PBE0@PBE predicts that ordered Ge0.25Si0.75O2 in P3, No. 143 (-0.5% isotropic strain within the (0001) plane) has a computed min. direct gap of 7.576 eV.

GW (G0W0@PBE) predicts that SnGeSi2O8 in Cmm2, No. 35 has a computed min. direct gap of 4.703 eV.

SCAN predicts that Ti2GeO6 in C2, No. 5 has a computed min. direct gap of 4.249 eV.

In experiments on unstrained RbCl (Fm-3m), the band gap is 8.3 eV. LDA (VWN) gives B2 rubidium chloride (uniaxial strain ε = +1.2% along [110]) a computed min. direct gap of 4.752 eV.

Experimentally, ZnTe (zincblende, F-43m) has a band gap of 2.3 eV. DFT (PBEsol) gives ZnTe (zinc telluride) in P6_422, No. 181 a computed min. direct gap of 0.220 eV.

DFT (r2SCAN) predicts that Pb2F2ClBr in P4mm, No. 99 (uniaxial strain ε = +1.5% along [100]) has a computed min. direct gap of 3.444 eV.

hybrid DFT (HSE06) gives SrSnTi2O6 in P4/mmm (at 8 GPa) a computed min. direct gap of 2.605 eV.

rSCAN gives Sc2AlN3 in P-3m1, No. 164 (uniaxial strain ε = +1% along [1-100]) a computed min. direct gap of 2.257 eV.

DFT (PBEsol) gives Cd3Mg4O7 in Imm2 (+1% uniaxial strain along [010]) a computed min. direct gap of 1.173 eV.

Measurements on unstrained SiC (cubic, F-43m) find a smallest direct gap of 6.0 eV (300 K). HSE06@PBE predicts that 3C-silicon carbide (uniaxial strain ε = +3% along [110]) has a computed min. direct gap of 5.493 eV.

As measured, unstrained Si3N4 (c (cubic), Fd-3m) has a band gap of 4.8 eV. HSE06@PBE predicts that willemite-II silicon nitride (+0.5% isotropic strain within the (111) plane) has a computed min. direct gap of 5.684 eV.

HSE06@PBE gives ordered Cd0.5Zn0.5O in Pmn2_1, No. 31 a computed min. direct gap of 1.464 eV.

In experiments on MgO (Fm-3m), the band gap is 7.8 eV. PBE0 predicts that MgO in Pm-3n has a computed min. direct gap of 5.197 eV.

DFT (PBEsol) gives ordered Hf0.5Zr0.5O2 in P2_1/c, No. 14 a computed min. direct gap of 3.702 eV.

DFT (PBE) gives LuAl3O6 in R3 a computed min. direct gap of 5.267 eV.

When MgTe (P63mc) is measured, the band gap is 3.49 eV (β, wurtzite, direct). HSE06@PBE gives wurtzite magnesium telluride in P6_3mc, No. 186 a computed min. direct gap of 3.134 eV.

When GaP (P63mc) is measured, the band gap is 2.19 eV (nanostructure, film, 10 K, photoluminescence excitation). HSE06+D3(BJ) predicts that wurtzite gallium(III) phosphide has a computed min. direct gap of 2.103 eV.

HSE06@PBE predicts that SnGeSSe in Pm, No. 6 (under +1.5% shear between [010] and [100]) has a computed min. direct gap of 1.328 eV.

HSE06@PBE predicts that B3P2As in I-4m2, No. 119 (uniaxial strain ε = -1% along [100]) has a computed min. direct gap of 1.812 eV.

DFT (PBEsol) gives PbSrF4 in R-3m, No. 166 (with the lattice vectors of BaSrF4) a computed min. direct gap of 4.899 eV.

HSE06@PBE gives Li4C2PN3 in Amm2, No. 38 (uniaxial strain ε = +2.4% along [001]) a computed min. direct gap of 3.083 eV.

GW (G0W0@PBEsol) predicts that AlInGa2S6 in R3 (-1.5% uniaxial strain along [11-20]) has a computed min. direct gap of 2.141 eV.

HSE06@PBE predicts that Ga3AlIn2N6 in P31m, No. 157 (uniaxial strain ε = -1.5% along [1-100]) has a computed min. direct gap of 2.364 eV.

In the lab, unstrained BaZrO3 (cubic perovskite, Pm-3m) shows a smallest direct gap of 5.3 eV (Γ-Γ). HSE06@PBE gives cubic BaZrO3 in Pm-3m (+2.25% uniaxial strain along [001], other dimensions held) a computed min. direct gap of 5.192 eV.